Crystal; Symmetry; Case; Method; Volume [Å³/atom]; observed
MoTa5N6; P-31m; -; PBE; 11; -
osmium diselenide; Pnnm; -; PET-OMat-S+D3(BJ) (machine-learned potential); 18; OsSe2 (Pa-3): volume = 17.52 Å³/atom (diffraction)
wakefieldite (yttrium vanadate); -; -; PBEsol; 13; volume = 13.28 Å³/atom (diffraction)
PdNiGe2; Pmn21; -0.5% uniaxial strain along [001]; r²SCAN; 15; -
cubic caesium lead chloride; Pm-3m; -1.6% biaxial strain in the (111) plane; PET-OMat-S (machine-learned potential); 37; unstrained CsPbCl3 (Pm-3m): volume = 35.22 Å³/atom (diffraction)
SnZrHfS6; P3m1; at 6 GPa; PBE; 20; -
AlIn2ScO6; R3; at 5 GPa; PBEsol; 11; -
TaScBa2O6; P4/mmm; -; PET-OMat-S (machine-learned potential); 14; -
Al4P3N; P-43m; -; GFN1-xTB (tight binding); 19; -
PbSiGe2; P3m1; -; PBEsol; 26; -
GeSb2S4; R3m; -; rev-vdW-DF2; 23; -
1T-titanium(IV) telluride; -; -; optB88-vdW; 28; volume = 26.76 Å³/atom (diffraction)
beta-Si3N4; P63/m; +1% uniaxial strain along [11-20]; PET-MAD-S 1.6 (machine-learned potential); 10; unstrained Si3N4 (P63/m): volume = 10.40 Å³/atom (295 K, diffraction)
fcc cobalt metal; -; -; PET-OMat-S (machine-learned potential); 11; volume = 11.13 Å³/atom (291 K, diffraction)
Sn3Si3C4Ge2; P3m1; +1% uniaxial strain along [1-100]; rev-vdW-DF2; 17; -
HfTiN2; P4/mmm; +1% biaxial strain in the (001) plane; revPBE; 11; -
cubic perovskite caesium calcium chloride; Pm-3m; -; PBEsol; 31; -
HgZn3S4; P3m1; -; PBE; 22; -
MoGeSi; Pnma; -; PET-MAD-S 1.6 (machine-learned potential); 15; -
GaCd3C; Pm-3m; -; PBEsol; 19; -
PdNiSi; P-62m; +1.5% uniaxial strain along [0001]; PBEsol; 12; -
WNb; Cmmm; -; PET-OMat-S (machine-learned potential); 17; -
Ni3PdGeSi3; Pm; -; r²SCAN; 13; -
ZnCdMg4O6; P-3m1; -2% uniaxial strain along [11-20]; SevenNet-0 (machine-learned potential); 10; -